We ran r2SCAN0 on AlCu₂Mn Heusler alloy and found that its formation energy is -0.23 eV per atom.

When Ba₄Cu₃Ge₂₀ (space group Pm3̄n) is calculated with r2SCAN meta-GGA, the formation energy is -0.33 eV per atom.

When AlB2-type Si₂Y (using the r²SCAN-relaxed structure) is calculated with RPA, the formation energy is -0.50 eV per atom.

We ran r2SCAN-L on antifluorite K₂S and found that its formation energy is -1.22 eV per atom. When it is measured, the formation enthalpy is -88 kcal/mol (298 K).

We ran DFT (PBEsol) on FeB-type PtY (space group Pnma) and found that its formation energy is -1.24 eV per atom. In experiments on PtY (Pnma), the formation enthalpy is -208 kJ/mol, or -1.078 eV/atom (powder, direct synthesis calorimetry at 1473 K).

We ran r2SCAN meta-GGA on Cr2AlC MAX phase (space group P63/mmc) and found that its formation energy is -0.13 eV per atom.

We ran r2SCAN+rVV10 on α-AgGaO₂ and found that its formation energy is -1.47 eV per atom.

When tetragonal Cr₅Si₃ is calculated with BLYP, the formation energy is -0.09 eV per atom. In the lab, it shows a formation enthalpy of -64 kcal/mol (298 K).

When Ge₃Ti₅ (space group P6₃/mcm) is calculated with revPBE+D3, the formation energy is -0.80 eV per atom. Experiment gives it a formation enthalpy of -558.4 kJ/mol (powder, 298 K, Knudsen effusion mass spectrometry).

When Au₂Zr (space group I4/mmm) (using the r²SCAN-relaxed structure) is calculated with RPA (remark: from hcp Zr), the formation energy is -0.59 eV per atom.

We ran r2SCANh on B₃Ca₅FO₉ (space group Cm) and found that its formation energy is -3.25 eV per atom.

When trirutile-type MgO₆Ta₂ is calculated with DFT (PBEsol), the formation energy is -2.92 eV per atom.

We ran revPBE+D3 on antifluorite Li₂S and found that its formation energy is -1.49 eV per atom. In the lab, it shows a formation enthalpy of -446.6 kJ/mol (298 K).

We ran r2SCAN+rVV10 on Cs2SnI6 (space group Fm-3m) and found that its formation energy is -1.08 eV per atom.

When CsCl-type TmCd (space group Pm-3m) is calculated with PBE+D3, the formation energy is -0.33 eV per atom.

We ran PBE+D3 on Cs2NaBiCl6 (space group Fm-3m) and found that its formation energy is -1.77 eV per atom.

We ran vdW-DF2 on 2-MnP₄ and found that its formation energy is -0.22 eV per atom.

We ran MS2 on CuDyGe (space group P6₃mc) and found that its formation energy is -0.72 eV per atom.

When CoGa₃ (space group P4₂/mnm) is calculated with PBE0, the formation energy is -0.14 eV per atom. Measurements on it find a formation enthalpy of -118 kJ/mol, or -0.305 eV per atom (give or take 0.023, by high-temperature direct synthesis calorimetry).

When Rh2Si (space group Pnma) is calculated with HSE06 hybrid DFT, the formation energy is -0.89 eV per atom.

We ran PBE0 on CoP3 (space group Im-3) and found that its formation energy is -0.49 eV per atom. Experimentally, it has a formation enthalpy of -65 kcal/mol (298 K).

We ran vdW-DF-cx on Mg₃N₄SiSr (space group I4₁/a) and found that its formation energy is -1.13 eV per atom.

We ran rVV10 on BNi (space group Cmcm) and found that its formation energy is -0.17 eV per atom. As measured, it has a formation enthalpy of -46 kJ/mol (quoted from thermochemical reference data).

When alpha-CoI2 (space group P-3m1) is calculated with revPBE+D3 (remark: D3 may have made this false), the formation energy is -0.03 eV per atom. When it is measured, the formation enthalpy is -0.306 eV/atom (298 K).